First-principles data

crystal & space group & system & method & remark & result & lab value \\
\hline
AlFe$_6$Ge & P$\bar{6}$m2, #187 & neutral Ge$_\text{Fe}$ (site 2 of 2), pure-element reservoirs, 24-atom supercell & GGA-PBEsol & - & formation energy E$_f$ 0.41 eV & - \\
YNb2Al4 & I4/mmm & neutral Al-on-Nb antisite, 28-atom cell, from the pure elements & GGA-PBEsol & - & formation energy E$_f$ 0.46 eV & - \\
Ag$_2$TiF$_8$ & P$\bar{3}$m1, #164 & - & SevenNet-0 (machine-learned potential) & - & heat of formation -2.06 eV per atom & - \\
AlAuTa & P4/nmm, #129 & - & HSE12s & - & calculated VBM–CBM gap 0.00 eV & - \\
PdNbSi & Pnma, #62 & Co$_\text{Pd}$, 1 in every 8 substituted & HSE06 hybrid DFT & - & substitution energy 0.88 eV & - \\
Al$_2$AuPtCa & P4/nmm, #129 & - & GGA-PBEsol & - & heat of formation -0.83 eV per atom & - \\
Au$_2$RhIr$_3$La$_4$ & Cm, #8 & - & GGA-PBEsol & - & polycrystalline longitudinal sound velocity 3.261 km s⁻¹; polycrystalline transverse sound velocity 1.380 km s⁻¹; θ$_D$ from the mean sound velocity 164.2 K & - \\
RbCdSbBr5Cl & P1 & - & PET-OMat-S (machine-learned potential) & - & polycrystalline transverse sound velocity 1.117 km s⁻¹; θ$_D$ from the mean sound velocity 109.9 K & - \\
copper germanate(010) surface & P2$_1$/c, #14 & d$_{slab}$ = 6.8 Å & HSE06 hybrid DFT & - & calculated VBM–CBM gap 3.32 eV & bulk CuGeO3 (orthorhombic chain germanate, Pmma): band gap 3.5 eV (optical absorption) \\
Ti2Nb3N5 & C2/m & (001) surface, 14.5 Å film & GGA-PBEsol & - & density of electronic states g(E) within roughly 0.2 eV on either side of the Fermi level 0.378 states/eV per atom & - \\
CoYSb$_2$ & P4/nmm, #129 & neutral V$_\text{Co}$, periodic cell with 32 atoms & r2SCAN meta-GGA & - & density of electronic states g(E) within roughly 0.4 eV on either side of the Fermi level 0.500 states/eV per atom; DOS spin polarization near E$_F$ -13.46 %; total magnetization of the cell 7.345 Bohr magnetons; largest on-site spin moment 1.274 Bohr magnetons & - \\
AgPt$_5$(100) surface & Cmmm, #65 & d$_{slab}$ = 7.9 Å & WC & - & density of electronic states g(E) within roughly 0.2 eV on either side of the Fermi level 1.364 states/eV per atom & - \\
Ni$_2$Ti(10$\bar{1}$0) surface & P6$_3$/mmc, #194 & d$_{slab}$ = 12.2 Å & DFT-LDA & - & work function φ 4.16 eV & - \\
BiInAg & Immm, #71 & - & DFT-LDA & - & density of electronic states g(E) within roughly 0.2 eV on either side of the Fermi level 0.427 states/eV per atom & - \\
InNaSeTe & Cc, #9 & Sb$_\text{Te}$, 1 in every 8 substituted & GGA-PBEsol & - & substitution energy 1.48 eV & - \\
BiLa$_3$O & R$\bar{3}$m, #166 & H$_\text{O}$, 1 in every 9 substituted & DFT-LDA & - & density of electronic states g(E) within roughly 0.4 eV on either side of the Fermi level 0.975 states/eV per atom & - \\
PdRhY$_2$ & P4/mmm, #123 & Li$_\text{Pd}$, 1 in every 8 substituted & r2SCAN meta-GGA & - & density of electronic states g(E) within roughly 0.4 eV on either side of the Fermi level 0.550 states/eV per atom & - \\
Y3ZnAl2 & P-3m1 & - & rMGGAC & - & density of electronic states g(E) within roughly 0.4 eV on either side of the Fermi level 0.414 states/eV per atom & - \\
Zr$_2$Hf$_4$CO$_2$ & C2/m, #12 & - & r2SCAN meta-GGA & - & cell volume per atom 15.8 Å^3/atom & - \\
Ag$_4$Sr & I4/mmm, #139 & neutral V$_\text{Ag}$ (5-fold site), periodic cell with 25 atoms & r2SCAN meta-GGA & - & mean outward relaxation of the nearest neighbours around the defect -0.173 angstrom; displacement d$_{max}$ of the most displaced host atom 0.180 angstrom & - \\
Sn$_3$Pd$_3$Mg$_2$ & P6$_3$/mcm, #193 & - & SevenNet-0 (machine-learned potential) & - & lowest zone-centre optic mode frequency (negative when imaginary) 34.60 cm-1 & - \\
TiCu$_2$Li$_2$S$_4$(001) surface & I$\bar{4}$2m, #121 & d$_{slab}$ = 11.2 Å & GGA-PBEsol & - & electron affinity 2.09 eV & - \\
Co$_7$Mo$_2$WNb$_3$ & R3m, #160 & Ag$_\text{Mo}$ (8-fold site), 1 in every 8 substituted & r2SCAN meta-GGA & doubtful & total magnetization of the cell 39.17 Bohr magnetons & - \\
KGeO6I & P312 & (11-20) surface, 10.1 Å film & TM & doubtful: it includes the strain energy of another functional's geometry & surface energy 1.01 J m-2 & - \\
AlB2-type tantalum diboride & - & Hf$_\text{Ta}$, 1 in every 8 substituted & DFT-LDA & - & density of electronic states g(E) within roughly 0.4 eV on either side of the Fermi level 0.305 states/eV per atom & - \\
Sn$_2$In$_3$Au$_3$ & - & thin (110)-oriented layer, thickness ≈ 10 Å, indexed as {110} in the underlying tetragonal cell & GGA-PBEsol & - & work function φ 4.40 eV & - \\
Bi2Sb2Ga2Te9 & - & sheet & r2SCAN meta-GGA & - & E$_{vac}$ − E$_{VBM}$ 5.22 eV & - \\
RaN$_2$(010) surface & C2/c, #15 & d$_{slab}$ = 8.9 Å & rMS-RPBEl & - & density of electronic states g(E) within roughly 0.2 eV on either side of the Fermi level 0.586 states/eV per atom & - \\
In$_3$As$_2$Sb & P6$_3$mc, #186 & Sn$_\text{As}$ (site 1 of 2), 1 in every 12 substituted & r2SCAN meta-GGA & - & substitution energy 1.27 eV & - \\
chalcopyrite magnesium silicon phosphide & - & Y$_\text{Mg}$, 1 in every 10 substituted & r2SCAN meta-GGA & - & lattice parameter a 5.779 angstrom; lattice constant c 10.04 angstrom; average of the 4 shortest interatomic distances from the doping site 2.702 angstrom; per-atom volume change ΔV/V$_0$ 0.850 % & - \\
CoMoSi(110) surface & F$\bar{4}$3m, #216 & d$_{slab}$ = 3.9 Å & GGA-PBEsol & - & surface energy 2.37 J m-2 & - \\
1T-NbTe2 & P-3m1 & sheet, 4 layers & HISS & - & calculated VBM–CBM gap 0.00 eV & bulk NbTe2 (phase not stated): band gap 0 eV (metallic, no gap) \\